DFT results

| Crystal | Space group | Case | Theory | Remark | Result | measured |
|---|---|---|---|---|---|---|
| TiS<sub>2</sub>I<sub>2</sub> | - | substitutional vanadium impurity at the titanium site in a sheet, 1/8 substitution | HISS | - | calculated widest gap near the Fermi level 2.178 eV; calculated gap between filled and empty levels 2.178 eV; net spin moment of the cell 1 μB; largest spin moment on one atom 1.768 μB | - |
| trigonal RbScS<sub>2</sub>O<sub>8</sub> | P-3 | neutral interstitial hydrogen, cell size N<sub>atoms</sub> = 36 | HSE06 | doubtful: the cells may differ in a second way, such as a distortion that only some of them made, so their differences needn't come from the stated change | calculated widest gap near the Fermi level 6.087 eV; calculated gap between filled and empty levels 6.087 eV | - |
| rhombohedral MgZn<sub>6</sub>Se<sub>5</sub>Te<sub>2</sub> | R3m | - | HSE06 | - | calculated widest gap near the Fermi level 1.216 eV; calculated gap between filled and empty levels 1.216 eV | - |
| YSc2In3N6 | P4/mmm | neutral Y vacancy, 48-atom cell | HSE06 | - | calculated widest gap near the Fermi level 1.527 eV; calculated gap between filled and empty levels 0.000 eV; net spin moment of the cell 1 μB; largest spin moment on one atom 0.113 μB | - |
| orthorhombic Ag<sub>3</sub>AsS<sub>4</sub> | Pmn2<sub>1</sub> | substitutional bismuth impurity at the arsenic site, 12.5% Bi-doped | HSE06 | - | calculated widest gap near the Fermi level 1.203 eV; calculated gap between filled and empty levels 1.203 eV | - |
| rhombohedral HgZn<sub>4</sub>S<sub>2</sub>Te<sub>3</sub> | R3m | neutral missing sulfur atom (site 1 of 2), cell size N<sub>atoms</sub> = 40 | HSE06 | - | calculated widest gap near the Fermi level 0.359 eV; calculated gap between filled and empty levels 0.359 eV; net spin moment of the cell 0.000 μB; largest spin moment on one atom 0.000 μB | - |
| trigonal K<sub>2</sub>GeF<sub>6</sub> | - | - | LDA | - | calculated widest gap near the Fermi level 5.865 eV; calculated gap between filled and empty levels 5.865 eV | - |
| 1T-TiS<sub>2</sub> | - | substitutional iron impurity at the titanium site, 11.1% Fe-doped | PBE0 | doubtful: the moment doesn't fit the electron count, so bands are partly filled on this k-mesh | calculated widest gap near the Fermi level 0.757 eV; calculated gap between filled and empty levels 0.000 eV; net spin moment of the cell 1 μB; largest spin moment on one atom 1.361 μB | undoped TiS2 (CdI2 type, P-3m1): band gap = 0.3 eV (single crystal) |
| MgCdZn2O4 | Cmmm | neutral Cd vacancy, 32-atom cell | r2SCAN | - | calculated widest gap near the Fermi level 1.671 eV; calculated gap between filled and empty levels 0.000 eV | - |
| CdSnO3 | Pnma | Si substituting for Sn, 1 in 8 | r2SCAN | - | calculated widest gap near the Fermi level 1.560 eV; calculated gap between filled and empty levels 1.560 eV | undoped CdSnO3 (Pnma): band gap = 3.0 eV (powder) |
| delafossite ScCuO<sub>2</sub> | R-3m | - | HSE06 | - | calculated widest gap near the Fermi level 3.615 eV; calculated gap between filled and empty levels 3.615 eV | optical gap = 3.88 eV (3-layer polytype, powder, UV-vis absorption spectra) |
| trigonal Sr<sub>3</sub>Al<sub>3</sub>Ge<sub>2</sub>SbO<sub>14</sub> | P321 | substitutional scandium impurity at the strontium site, 1/6 substitution | RS-DDH | - | calculated widest gap near the Fermi level 3.014 eV; calculated gap between filled and empty levels 2.764 eV; net spin moment of the cell 1 μB; largest spin moment on one atom 0.371 μB | - |